Computed values

| Compound | Space group | Case | Functional | Result | experimental value |
|---|---|---|---|---|---|
| Y4PtGa3 | Imm2 | at 0.5 GPa | HSE | calculated bandgap 0.00 eV | - |
| NaCuIn2Se4 | Aem2 | - | HSE | absorption edge at α = 10 μm⁻¹ 2.086 eV; optical reflectance for 589 nm light 25.65 %; optical constant n at 589 nm 2.964; Im(ñ) at 589 nm 0.484; optical constant n at 193 nm 2.059; Im(ñ) at 193 nm 1.465 | - |
| Fe₅PtNi₆ | No. 65 | - | EAM (force field) | incompressibility 158 GPa | - |
| Si₂GeSn | No. 25 | +3% biaxial strain in the (001) plane | GGA-PBEsol | total energy per atom referenced to zero strain 15.00 meV atom⁻¹; mean in-plane stress (negative in compression) 3.270 GPa | - |
| IrPt₂Cu₃ | No. 47 | - | GGA-PBEsol | volume per atom 13.2 Å³/atom | - |
| YHfGe | I4/mmm | - | PET-MAD-S 1.6 (machine-learned potential) | elastic stiffness constant C44 57.68 GPa; polycrystalline Poisson's ratio ν (Hill average) 0.240; longitudinal wave velocity of the polycrystalline aggregate 4.217 km/s; aggregate shear-wave velocity VS 2.467 km/s; Debye temperature from elastic constants 286.4 K | - |
| Sc3Sb2Te | C2/m | C2/m order | MACE-MPA-0 (machine-learned potential) | formation energy per atom -1.04 eV/atom | - |
| NiPd₂Fe | No. 123 | +1% biaxial strain in the (001) plane | HSE03 | total magnetic moment per atom 1.31 μ_B/atom | - |
| IF₅ (iodine(V) fluoride) | No. 36 | +3% biaxial strain in the (001) plane | r²SCAN+D3(BJ) | volume per atom 16.3 Å³/atom | unstrained IF5 (C2/c): volume 15.91 Å³/atom (diffraction) |
| TiWCo₃ | No. 9 | - | r²SCAN | volume per atom 12.4 Å³/atom | - |
| BeCu₂F₄ | No. 121 | - | r²SCAN | absorption edge at α = 10 μm⁻¹ 3.328 eV; optical reflectance for 589 nm light 8.383 %; optical constant n at 589 nm 1.804; Im(ñ) at 589 nm 0.120; optical constant n at 193 nm 1.553; Im(ñ) at 193 nm 0.359 | - |
| CrAs₂ (chromium diarsenide) | No. 34 | at 10 GPa | r²SCAN | longest As–neighbour distance in the first coordination sphere 2.471 Å; change in cell volume -8.294 % | - |